First-principles data

We ran DD-PBE0 on P substituting for O (next to 1 Zn) in Sr2ZnO3 (Immm) (1 in 15) and found that its calculated largest energy gap near the Fermi level is 2.188 eV, its calculated gap between the highest occupied and lowest unoccupied levels is 2.188 eV, its total magnetic moment per cell is 1 μB and its largest atomic spin magnetic moment is 0.390 μB.
We ran rev-vdW-DF2 on V_Te⁰ (3-fold site) in Rb₂SnZn₂Te₄ (P1̄, #2) (27-atom cell) and found that its calculated largest energy gap near the Fermi level is 0.434 eV and its calculated gap between the highest occupied and lowest unoccupied levels is 0.434 eV.
We ran PBEsol+SOC on Fe_Pt⁰ in Zr₂FePtSb₂ (I4̄2d, #122) (24-atom cell) and found that its calculated largest energy gap near the Fermi level is 0.607 eV and its calculated gap between the highest occupied and lowest unoccupied levels is 0.000 eV.
When Ba₂WO₅ (Pnma, #62) is calculated with DD-r2SCANH, the calculated largest energy gap near the Fermi level is 5.185 eV and the calculated gap between the highest occupied and lowest unoccupied levels is 5.185 eV. When it is measured, the band gap is 3.9 eV (powder, UV-vis diffuse reflectance).
We ran HSE06 on V_Sn⁰ in K₂SnSe₃ (P1̄, #2) (36-atom cell) and found that its calculated largest energy gap near the Fermi level is 2.172 eV and its calculated gap between the highest occupied and lowest unoccupied levels is 2.172 eV.
We ran B3LYP+SOC on Mo_W in Zr₃WN₆ (Cmc2₁, #36) (1 in 4) and found that its calculated largest energy gap near the Fermi level is 3.085 eV and its calculated gap between the highest occupied and lowest unoccupied levels is 3.085 eV.
When V_N⁰ in KCdN₃O₆ (R3, #146) (33-atom cell) is calculated with DSH, the calculated largest energy gap near the Fermi level is 6.114 eV, the calculated gap between the highest occupied and lowest unoccupied levels is 6.114 eV, the total magnetic moment per cell is 1 μB and the largest atomic spin magnetic moment is 0.406 μB.
When Pb₄S₃Te (Cm, #8) is calculated with LDA, the calculated largest energy gap near the Fermi level is 0.220 eV and the calculated gap between the highest occupied and lowest unoccupied levels is 0.220 eV.
When Zn substituting for Ca in CaCrF6 (R-3) (1 in 4) is calculated with r2SCANh (remark: doubtful), the calculated largest energy gap near the Fermi level is 2.184 eV.
We ran r2SCAN+D3(BJ) on a neutral Zn vacancy (site 3 of 4) in Mg2CdZn4O7 (R3m) (42-atom cell) and found that its calculated largest energy gap near the Fermi level is 0.699 eV and its calculated gap between the highest occupied and lowest unoccupied levels is 0.000 eV.
We ran LC-ωPBE on Mn_Pt in pyrite-type platinum pernitride (25% Mn) and found that its calculated largest energy gap near the Fermi level is 3.158 eV, its calculated gap between the highest occupied and lowest unoccupied levels is 3.158 eV, its total magnetic moment per cell is 3 μB and its largest atomic spin magnetic moment is 3.198 μB.
We ran MVS on Nbᵢ⁰ in Li₂BaNb₂O₇ (I4/mmm, #139) (24-atom cell) (remark: doubtful: a label or description may not fit the structure that was computed) and found that its calculated largest energy gap near the Fermi level is 2.258 eV.